First-principles data

Within HSE06, tetragonal Sr2TiNbO6 in I4/m (remark: doubtful: it includes the strain energy of another functional's geometry) is found to have a ΔEf of -3.14 eV/atom.
B3N2P in I-4m2 (-1.5% biaxial strain in the (110) plane) was studied in r2SCAN, where its lattice parameter a equals 2.773 Å, its lattice parameter c equals 11.69 Å, its density equals 3.379 g/cc, its mean nearest-neighbor separation equals 1.663 Å, its shortest bond length from N to its first coordination sphere equals 1.623 Å and its longest N–X distance (X = first-shell neighbor) equals 1.629 Å.
Within evGW@r2SCAN, tetragonal MgB2GeN4 in I-42m is found to have a calculated minimum vertical band gap of 4.786 eV.
tetragonal B7N5Sb2 in I-4m2 was studied in r2SCAN, where its mean atomic volume equals 9.3 A^3/atom.
Within PBEsol+DMFT, trigonal Mn2SnNi9 in P-3m1 is found to have a highest long-lived on-site d-electron moment in the paramagnetic (PM) phase of 3.522 μ_B and a highest instantaneous on-site magnetic moment of the d electrons of 3.687 μ_B.
Within AM05, orthorhombic CuPb2P3 in Imm2 is found to have a DOS within ~0.2 eV of EF of 0.170 states/eV per atom.
RbYIn2F6 in R3 was studied in LDA, where its calculated bandgap energy equals 3.29 eV.
TaNiGa in F-43m (+2% biaxial strain in the (001) plane) was studied in PET-OMat-S (machine-learned potential), where its mean atomic volume equals 16.2 A^3/atom.
Within r2SCAN, Ba2PdLi in R3m (remark: doubtful: differences from other cells or methods may come from unequal k-meshes, smearings or other settings) is found to have a lowest Γ-point phonon frequency excluding acoustic modes (imaginary reported as negative) of 43.56 1/cm.
monoclinic Sn4Te5S in C2/m was studied in rVV10, where its ΔEf equals -0.24 eV/atom.
Within HSE06, orthorhombic Ga4PAsSb2 in Pmm2 (remark: without LO-TO splitting) is found to have an ω_max(Γ) of 335 1/cm.
trigonal Ca2CoO3 in P-3m1 (lattice parameters set to Ca2MnO3 values) was studied in LDA, where its DOS within ~0.2 eV of EF equals 0.811 states/eV per atom, its degree of spin polarisation around EF equals -100 % and its highest spin magnetic moment among all atomic sites equals 2.512 μ_B.
Within PBEsol, GaAlN2 in P3m1 is found to have an elastic-constant Debye temperature TD of 728.0 K.
monoclinic TlNaCdO2 in C2/m was studied in MVS, where its CBM effective mass equals 0.32 m0.
rhombohedral Zn5Se4Te in R3m was studied in HSE06, where its calculated minimum vertical band gap equals 1.466 eV.
tetragonal Cu2CaGeSe4 in I-42m was studied in PBEsol, where its hole effective mass mh* harmonically averaged over directions equals 0.673 m0, its Voigt–Reuss–Hill shear modulus equals 9.60 GPa, its Hill-averaged Young's modulus equals 27.22 GPa, its single-crystal elastic constant C11 equals 81.82 GPa and its single-crystal elastic constant C12 equals 64.35 GPa.
Within BEEF-vdW, rhombohedral BiInTe2 in R-3m is found to have a mean atomic volume of 36.2 A^3/atom.
trigonal Cd2HgSeTe2 in P3m1 was studied in PBEsol, where its single-crystal elastic constant C44 equals 12.01 GPa, its VRH Poisson's ratio equals 0.358, its longitudinal sound velocity vl (polycrystalline) equals 3.093 km s⁻¹, its polycrystalline transverse sound velocity equals 1.453 km s⁻¹ and its elastic-constant Debye temperature TD equals 152.9 K.
Within HSE06, rhombohedral Pt4S7Te in R3m (lattice parameters set to Mo4S7Te values) is found to have a calculated minimum vertical band gap of 1.090 eV.
β-Cu2HgI4 in I-42m (-3% [001] uniaxial strain) was studied in PBEsol, where its mean atomic volume equals 31.3 A^3/atom. In experiments on unstrained Cu2HgI4 (I-42m), the volume is 32.45 Å³/atom (diffraction).
Within PBEsol, rhombohedral Cs2SnHgBr6 in R-3 is found to have a lattice parameter a of 8.000 Å, a lattice parameter c of 19.33 Å, a density of 4.949 g/cc and a mean nearest-neighbor separation of 2.988 Å.
Within HISS+SOC, orthorhombic AuPdSn in Pmn2_1 (lattice parameters set to AuInSn values) is found to have a DOS within ~0.4 eV of EF of 0.426 states/eV per atom.
cubic ZrNbAl4 in F-43m was studied in r2SCAN, where its mean atomic volume equals 16.6 A^3/atom.
Within HSE06, Zr2TaN3 in Immm is found to have a calculated bandgap energy of 0.00 eV.